skutterudite TbRu4P12: theory against experiment

Lattice constant a: calculated: PBEsol 8 Å | measured: 8.034 Å (powder XRD)